Calculated properties

Within SCAN, zinc-blende beryllium telluride is found to have a bulk modulus B0 of 59 GPa. In the lab, it shows a bulk modulus of 66.8 GPa (zinc blende (B3), powder, 300 K).